B2 CaO, external pressure of 4 GPa by DFT-r2SCAN -> atomic volume 12.0 Å^3/atom [experimental value: CaO (Fm-3m) at ambient pressure: volume 13.95 Å³/atom (298 K, diffraction)]
Na2ZrTeO6 in R-3, #148 by MACE-MPA-0 (machine-learned potential) -> atomic volume 12.5 Å^3/atom
Bi2Se2Te in I4/mmm by rMS-RPBEl -> average DOS within approximately ±0.2 eV of the Fermi level 0.344 states/eV per atom
pseudobrookite-type Al2TiO5, under uniaxial strain of -1% in the [001] direction by DFT-r2SCAN -> atomic volume 10.1 Å^3/atom